DFT results

crystal	space group	system	functional	remark	volume [Å³ per atom]	measured
CSiO4	C2221	-	DFT-LDA	-	9.6	-
zincblende PbTe	F$\bar{4}$3m	-	PET-OMAD-S (machine-learned potential)	-	46.6	PbTe (Fm-3m): volume 33.60 Å³/atom (diffraction)
ScTa	P$\bar{3}$m1	-	PET-OMat-S (machine-learned potential)	-	20.7	-
Al$_{2}$As$_{7}$B$_{3}$Ga$_{2}$	I$\bar{4}$m2	at a pressure of 2.5 GPa	r2SCAN+rVV10	-	18.1	-
cubic Cs3Sb	Fm-3m	at 1 GPa	DFT (PBEsol)	-	43.1	-
ordered TiSi$_{0.5}$Ge$_{0.5}$O$_{4}$	Imm2	(001) in-plane biaxial strain of -1%	DFT (PBEsol)	-	9.3	-
HfO$_{5}$W	Pmn2$_{1}$	(010) in-plane biaxial strain of -1%	PET-MAD-S 1.6 (machine-learned potential)	-	14.0	-
MgO$_{2}$Sn	P4mm	at a pressure of 1 GPa	DFT-LDA	-	16.0	-
marcasite-type FeSe2	Pnnm	-1.5% uniaxial strain along [001]	MACE-MPA-0 (machine-learned potential)	-	16.2	unstrained FeSe2 (Pnnm): volume 16.51 Å³/atom (148 K, diffraction)
ordered Si$_{0.5}$Ge$_{0.5}$	P$\bar{3}$m1	ε_[0001] = -3%, uniaxial	PET-OMat-S (machine-learned potential)	-	21.5	-
IrO$_{6}$Sr$_{2}$V	I4/m	-	DFT (PBE)	-	12.0	-
Ge$_{2}$LaPd$_{2}$	I4/mmm	ε_[001] = -1.5%, uniaxial	optB88-vdW	-	20.2	-
LiScSTe	Pmm2	-3% biaxial strain in the (001) plane	revTPSS	-	21.6	-
Ga$_{2}$N$_{3}$Y	P$\bar{3}$m1	-	DFT-LDA	-	10.7	-
Si$_{2}$TaTi	P$\bar{6}$m2	-	rev-vdW-DF2	-	15.4	-
delta-B$_{2}$H$_{8}$Mg	-	(100) in-plane biaxial strain of -1%	r2SCAN meta-GGA	-	8.4	-
AuPd	R$\bar{3}$m	(10$\bar{1}$0) in-plane biaxial strain of +2.4%	PET-MAD-S 1.6 (machine-learned potential)	-	16.6	-
α-Zr	P6$_{3}$/mmc	(10$\bar{1}$0) in-plane biaxial strain of +2%	DFT (PBE)	-	23.9	unstrained Zr (P63/mmc): volume 23.28 Å³/atom (diffraction)
alpha-quartz SiO2	P3121	at 10 GPa	non-SCC DFTB (tight binding)	-	10.2	SiO2 (P3221) at ambient pressure: volume 12.58 Å³/atom (298 K, diffraction)
Te	C2/m	-	DFT (PBEsol)	doubtful	31.2	Te (P3221): volume 33.77 Å³/atom (diffraction)
MnFeNi	P3m1	-1.5% uniaxial strain along [0001]	optB88-vdW	-	10.4	-
CdNi$_{3}$O$_{8}$Zn$_{4}$	P3m1	-	PBE+U	-	12.8	-
MoTi	Cmmm	-	DFT-LDA	-	15.0	-
K4ZnP2	R-3m	-0.5% biaxial strain in the (0001) plane	SevenNet-l3i5 (machine-learned potential)	-	34.7	unstrained K4ZnP2 (R-3m): volume 34.53 Å³/atom (diffraction)
Si3NbC4	Cmmm	-	DFT (PBE)	-	9.3	-
Ga$_{2}$Sr	P6/mmm	ε_[1$\bar{1}$00] = -4.5%, uniaxial	r2SCAN meta-GGA	-	24.9	-
SnPb6Ge7	C2	-	PET-OMat-S (machine-learned potential)	-	32.9	-
orthorhombic TiNiSi	Pnma	-	MACE-MPA-0 (machine-learned potential)	-	13.3	volume 13.19 Å³/atom (diffraction)
Pb2SSe	P4/mmm	-1% uniaxial strain along [001]	DFT (PBEsol)	-	26.9	-
ZrCuInBi	P4/nmm	-	MACE-MPA-0 (machine-learned potential)	-	21.6	-
ordered WS$_{0.75}$Se$_{1.25}$	P3m1	ordering with P3m1 symmetry, 10% of pairs unlike	PET-OMAD-S+D3(BJ) (machine-learned potential)	-	17.9	-
δ′-NbN	P63/mmc	-	DFT (PBE)	-	10.7	volume 10.55 Å³/atom (diffraction)